Computed values

PBE run on TiCoCu2 [P4mm, tetragonal], +1.5% biaxial strain in the (001) plane (remark: doubtful) finished: mean in-plane stress, positive in tension = 3.982 GPa
PBE run on NbMoCu3Al3 [Pm], +1.5% shear strain between [100] and [010] finished: density of states within about 0.4 eV of the Fermi level = 0.555 states/eV per atom, energy relative to the unstrained cell = 1.138 meV/atom, shear stress = 1.672 GPa
LDA run on NbWSe3Te [P3m1], +1.5% biaxial strain in the (0001) plane finished: density of states within about 0.2 eV of the Fermi level = 0.590 states/eV per atom
PBE+D3(BJ) run on Mo2S3Se [P3m1, trigonal], +3% uniaxial strain along [1-100] finished: lowest optical phonon at the zone centre (negative if imaginary) = 32.15 cm⁻¹
RPBE run on Li3Ag3PAs [P3m1, trigonal], at 5 GPa finished: density of states within about 0.2 eV of the Fermi level = 0.042 states/eV per atom
r2SCAN run on ZrNbN2 [P-3m1, trigonal] (remark: doubtful: it includes the strain energy of another functional's geometry) finished: energy relative to the P3m1 order = 9.237 meV/atom
MACE-MPA-0+D3(BJ) (machine-learned potential) run on Ti2N2ClBr [Pmm2, orthorhombic], -1.5% biaxial strain in the (001) plane finished: lowest optical phonon at the zone centre (negative if imaginary) = 79.71 cm⁻¹
PBEsol run on CdHgSe2 [P-4m2, tetragonal] finished: energy of formation = -0.37 eV per atom
PBE0@PBE run on KBiZr2O6 [Pmm2, orthorhombic], +1.2% uniaxial strain along [010] finished: theoretical smallest direct gap = 5.484 eV
r2SCAN run on alpha-nickel monosulfide, +1.5% uniaxial strain along [1-100] finished: density of states within about 0.2 eV of the Fermi level = 0.625 states/eV per atom, mean Fermi velocity = 3.442 10⁵ m/s
LDA run on brucite-type CdH2O2 finished: elastic constant C13 = 35.83 GPa, elastic constant C33 = 77.05 GPa, elastic constant C44 = 21.66 GPa, Poisson's ratio (Hill average) = 0.314
revTPSS run on HfZrW2Nb2 [Imm2], on the lattice of HfZrW2Mo2 finished: density of states within about 0.2 eV of the Fermi level = 0.821 states/eV per atom
PBEsol run on WSiC2 [P3m1, trigonal], -0.5% biaxial strain in the (0001) plane finished: lattice constant a = 3.077 Å, lattice constant c = 11.12 Å, density = 8.594 g/cm³, mean distance to the nearest neighbour = 1.931 Å, shortest distance from W to its first shell of neighbours = 2.006 Å, longest distance from W to its first shell of neighbours = 2.098 Å
PET-MAD-S 1.6 (machine-learned potential) run on LN [R3m, rhombohedral] (remark: without LO-TO splitting) finished: top optical phonon = 708 cm⁻¹ [lab value: LiNbO3 (R-3): highest zone-centre phonon = 738 cm⁻¹ (powder, Raman scattering)]
MACE-MPA-0 (machine-learned potential) run on PtNi7Ge7Si [Cm, monoclinic] finished: energy of formation = -0.34 eV per atom
PBE run on hafnium disulphide, 2D sheet, on the lattice of TiS2 finished: ionization potential = 5.76 eV
PBEsol run on NiCu2 [Fm-3m] finished: energy of formation = 0.50 eV per atom
r²SCAN+D4 run on In3Ga5Se6S2 [P3m1] finished: mean electron mass = 0.15 electron masses
PBEsol run on Ag2Cu3NiSn2 [Amm2, orthorhombic], -2% biaxial strain in the (001) plane finished: lattice constant a = 4.282 Å, lattice constant b = 5.400 Å, lattice constant c = 10.32 Å, density = 9.773 g/cm³, mean distance to the nearest neighbour = 2.629 Å, shortest distance from Ni to its first shell of neighbours = 2.624 Å
PET-OMat-S (machine-learned potential) run on MnGeS2 [Pmmm, orthorhombic] finished: bulk modulus = 64 GPa
PW91 run on AuAsO2 [R-3m, rhombohedral], on the lattice of AuSbO2 finished: theoretical band gap = 0.00 eV
r2SCAN run on TaNbO5 [I4mm, tetragonal] finished: theoretical smallest direct gap = 1.736 eV
r²SCAN+D3(BJ) run on TaPbS3Te [P3m1, trigonal], at 0.5 GPa finished: volume = 24.2 Å³ per atom
PBE run on SnSiO4 [P2, monoclinic], +2% biaxial strain in the (001) plane (remark: doubtful) finished: hole mass (harmonic mean over directions) = 7.369 m_e